| compound | space group | system | method | remark | volume [Å³/atom] | experiment |
|---|---|---|---|---|---|---|
| trigonal Fe2CoNi | No. 156 | - | EAM (force field) | - | 11.3 | - |
| MoNBr | Cmmm | at 6 GPa | PET-OMat-S (machine-learned potential) | - | 15.7 | - |
| trigonal KPrH2 | No. 164 | at a pressure of 1.5 GPa | rev-vdW-DF2+U | - | 17.9 | - |
| monoclinic PtIr3GeSi3 | No. 6 | - | r2SCAN+rVV10 | - | 14.6 | - |
| trigonal Ta3Re7 | No. 156 | at a pressure of 6 GPa | SevenNet-0 (machine-learned potential) | - | 15.8 | - |
| trigonal NbSi5C6 | No. 156 | - | GFN1-xTB (tight binding) | - | 11.7 | - |
| monoclinic GeSi3 | No. 12 | - | PBE | - | 21.2 | - |
| tetragonal NiRu | No. 123 | - | PBEsol | - | 11.9 | - |
| hexagonal B2NP | No. 187 | - | SevenNet-l3i5+D3(BJ) (machine-learned potential) | doubtful: it relaxed to a cell whose proportions differ from the given one's by over 8% | 11.4 | - |
| cubic AuCo4InS8 | No. 216 | at a pressure of 4 GPa | PW91 | - | 16.4 | - |
| wurtzite CdTe | No. 186 | wurtzite-type initial configuration | PBEsol | - | 34.2 | CdTe (F-43m): volume = 34.01 Å³/atom (diffraction) |
| monoclinic In3BP4 | No. 6 | - | PET-OMat-S (machine-learned potential) | - | 22.1 | - |
| rhombohedral SnSi4C3Ge2 | No. 160 | at a pressure of 4 GPa | PET-MAD-S 1.6 (machine-learned potential) | - | 14.9 | - |
| trigonal Sn2Si | No. 156 | - | PBE | - | 30.7 | - |
| orthorhombic Au2Cu2In3Sn | No. 25 | biaxial ε_∥ = -0.5%, (001) plane | PBE | - | 20.2 | - |
| β-Si3N4 | No. 176 | biaxial ε_∥ = +0.5%, (10-10) plane | PET-MAD-S 1.6 (machine-learned potential) | - | 10.5 | unstrained Si3N4 (P63/m): volume = 10.39 Å³/atom (150 K, diffraction) |
| CaCoO2 | P4/mmm | - | SevenNet-l3i5 (machine-learned potential) | - | 12.2 | - |
| orthorhombic TaNbAsP | No. 44 | biaxial ε_∥ = -1%, (001) plane | PBE | - | 16.6 | - |
| monoclinic AgS | No. 15 | - | PBEsol | - | 19.0 | - |
| 3C-SiC | - | - | LDA | - | 10.1 | volume = 10.35 Å³/atom (diffraction) |
| tetragonal Ga6InAlN8 | No. 111 | biaxial ε_∥ = +0.5%, (001) plane | GFN1-xTB (tight binding) | - | 13.4 | - |
| orthorhombic SnSi4C5 | No. 44 | biaxial ε_∥ = -3%, (001) plane | PET-OMAD-S (machine-learned potential) | - | 10.9 | - |
| MnCo2Pd | P4mm | - | PBE | - | 12.9 | - |
| trigonal Ge5Si | No. 156 | - | PBE | - | 23.3 | - |